Computed values

With PBEsol, we obtain for SbPS4 (I-4) (remark: without LO-TO splitting) a top optical phonon of 520 cm-1.
Calculations on cubic TeZn (F-43m) ([111] axis strained uniaxially by +3%) with PBEsol yield a bulk modulus of 47 GPa. When unstrained TeZn (zincblende, F-43m) is measured, the bulk modulus is 51 GPa.
With PBE+D3, we obtain for B3 AlAs ((111) biaxial strain, ε = +0.8%) a volume of 23.4 Å³/atom. When unstrained AlAs (F-43m) is measured, the volume is 22.67 Å³/atom (diffraction).
With r2SCAN, we obtain for InAl2NAs2 (I-4m2) (+2% biaxial strain in the (001) plane) a volume of 19.4 Å³/atom.
With PBE, we obtain for cubic Al4Ir3Rh (Im-3m) a volume of 13.7 Å³/atom.
With LDA, we obtain for orthorhombic AlCuNi (Imm2) a lowest optical phonon at the zone centre (negative if imaginary) of 186.1 cm⁻¹.
Calculations on cubic F2Pb with r2SCAN+rVV10 yield a lowest optical phonon at the zone centre (negative if imaginary) of 121.7 cm⁻¹.
Calculations on TiWN2 (P-6m2) with PBEsol yield a resistivity times mean free path, ρλ (in the basal plane) of 27.30 10⁻¹⁶ Ω m² and a resistivity times mean free path, ρλ (along c) of 73.57 10⁻¹⁶ Ω m².
Calculations on cubic F6NaRb2Rh (Fm-3m) (same cell size and shape as K2NaRhF6) with GW (G0W0@PBE) yield a theoretical band gap of 5.72 eV.
With PET-OMAD-S (machine-learned potential), we obtain for PdAuSnSb (P3m1) (remark: without LO-TO splitting) a top optical phonon of 188 cm-1.
Calculations on cuprite (Cu2O) ([001] axis strained uniaxially by +1.5%) with rigid-ion Morse (force field) (remark: without LO-TO splitting) yield a top optical phonon of 716 cm-1. Measurements on unstrained Cu2O (cuprite, Pn-3m) find a highest zone-centre phonon of 605 cm⁻¹ (single crystal, infrared reflectance with Kramers-Kronig transformation).
Calculations on L12 PdPt3 with EAM (force field) yield a bulk modulus of 284 GPa.